Calculated properties

[PBEsol] hexagonal La2O3 [P-3m1], ε_[11-20] = -0.5%, uniaxial (remark: without LO-TO splitting): highest zone-center phonon frequency = 439 cm⁻¹ [observed: unstrained La2O3 (P-3m1): highest zone-centre phonon 408 cm⁻¹ (single crystal, Raman spectroscopy)]
[PET-MAD-S 1.6 (machine-learned potential)] Nb2Zr2CN [P4mm] (remark: without LO-TO splitting): highest zone-center phonon frequency = 538 cm⁻¹
[PBEsol] diamond-cubic Ge [Fd-3m], at 6 GPa (remark: without LO-TO splitting): highest zone-center phonon frequency = 312 cm⁻¹ [observed: Ge (Fd-3m) at ambient pressure: highest zone-centre phonon 301 cm⁻¹ (Raman spectroscopy)]
[PBEsol] rock-salt MgSe [Fm-3m], +3.6% shear strain between [110] and [001] (remark: without LO-TO splitting): highest zone-center phonon frequency = 190 cm⁻¹
[PET-MAD-S 1.6 (machine-learned potential)] TiNbC [R3m] (remark: without LO-TO splitting): highest zone-center phonon frequency = 651 cm⁻¹
[PBEsol] WGeSi [I4mm] (remark: without LO-TO splitting): highest zone-center phonon frequency = 370 cm⁻¹
[PBEsol] CrB-type CaSi [Cmcm] (remark: without LO-TO splitting): highest zone-center phonon frequency = 383 cm⁻¹ [observed: CaSi (Cmcm): highest zone-centre phonon 355.9 cm⁻¹ (film, micro-Raman at room temperature)]
[PET-OMat-S (machine-learned potential)] AgCuSn2 [P-3m1] (remark: without LO-TO splitting): highest zone-center phonon frequency = 182 cm⁻¹
[PET-OMAD-S (machine-learned potential)] chalcopyrite CuTlSe2 (remark: without LO-TO splitting): highest zone-center phonon frequency = 201 cm⁻¹
[r2SCAN] RhNiAl2 [P4/mmm] (remark: without LO-TO splitting): highest zone-center phonon frequency = 407 cm⁻¹
[PBEsol] Ag2InGa [P4/mmm] (remark: without LO-TO splitting): highest zone-center phonon frequency = 153 cm⁻¹
[PBEsol] B2 AgCd (remark: without LO-TO splitting): highest zone-center phonon frequency = 139 cm⁻¹
[PET-OMAD-S (machine-learned potential)] HfAlCN [P3m1] (remark: without LO-TO splitting): highest zone-center phonon frequency = 668 cm⁻¹
[revPBE] antifluorite Mg2Sn, at 3 gigapascals (remark: without LO-TO splitting): highest zone-center phonon frequency = 258 cm⁻¹ [observed: Mg2Sn (antifluorite, Fm-3m) at ambient pressure: highest zone-centre phonon 221 cm⁻¹ (ceramic, 300 K, Raman spectroscopy)]
[PBEsol] GeO2 [Cc] (remark: without LO-TO splitting): highest zone-center phonon frequency = 964 cm⁻¹ [observed: GeO2 (rutile-type, P42/mnm): highest zone-centre phonon 873 cm⁻¹ (300 K, micro-Raman spectroscopy)]
[MACE-MPA-0 (machine-learned potential)] LiAgGe [P63/mmc] (remark: without LO-TO splitting): highest zone-center phonon frequency = 322 cm⁻¹
[PET-OMAD-S (machine-learned potential)] InBNSb [R3m] (remark: without LO-TO splitting): highest zone-center phonon frequency = 897 cm⁻¹
[PBEsol] TiNiSb [F-43m] (remark: without LO-TO splitting): highest zone-center phonon frequency = 227 cm⁻¹
[PBEsol] Ga2BAs2Sb [I-4m2] (remark: without LO-TO splitting): highest zone-center phonon frequency = 550 cm⁻¹
[PBEsol] Rb2PtC2 [P-3m1] (remark: without LO-TO splitting): highest zone-center phonon frequency = 1791 cm⁻¹ [observed: highest zone-centre phonon 1833 cm⁻¹ (powder, Raman)]
[LAK] B2PSb [R3m], ε_biax = +3% in the (0001) plane (remark: without LO-TO splitting): highest zone-center phonon frequency = 746 cm⁻¹
[PBEsol] ordered Sc0.5Al0.5N [R-3m] (remark: without LO-TO splitting): highest zone-center phonon frequency = 681 cm⁻¹
[EAM (force field)] AgCu2Al [P-3m1] (remark: without LO-TO splitting): highest zone-center phonon frequency = 265 cm⁻¹
[PBEsol] NaI [Fm-3m] (remark: without LO-TO splitting): highest zone-center phonon frequency = 118 cm⁻¹ [observed: NaI (Fm-3m): highest zone-centre phonon 115 cm⁻¹ (film, far-infrared transmission)]
[PBEsol] LiYSe2 [R-3m] (remark: without LO-TO splitting): highest zone-center phonon frequency = 268 cm⁻¹
[PET-OMAD-S (machine-learned potential)] beta-Sn [I41/amd], -0.8% biaxial strain in the (001) plane (remark: without LO-TO splitting): highest zone-center phonon frequency = 136 cm⁻¹ [observed: unstrained Sn (β-Sn, I41/amd): highest zone-centre phonon 132.5 cm⁻¹ (Γ5 mode, neutron scattering)]
[PET-OMat-S (machine-learned potential)] IrPtSi2 [P4/mmm], with the lattice vectors of IrPtAl2 (remark: without LO-TO splitting): highest zone-center phonon frequency = 342 cm⁻¹
[PBEsol] ilmenite CdTiO3 [R-3] (remark: without LO-TO splitting): highest zone-center phonon frequency = 676 cm⁻¹ [observed: highest zone-centre phonon 694 cm⁻¹ (powder, Raman spectroscopy)]
[SevenNet-0 (machine-learned potential)] TiHfCAs [P4/mmm] (remark: without LO-TO splitting): highest zone-center phonon frequency = 415 cm⁻¹
[PBE] TaNbC2 [P4/mmm] (remark: without LO-TO splitting): highest zone-center phonon frequency = 599 cm⁻¹
[PBEsol] InAl3P4 [P-4m2] (remark: without LO-TO splitting): highest zone-center phonon frequency = 450 cm⁻¹
[PET-OMAD-S (machine-learned potential)] L12 Pt3Sn [Pm-3m], at 9 GPa (remark: without LO-TO splitting): highest zone-center phonon frequency = 192 cm⁻¹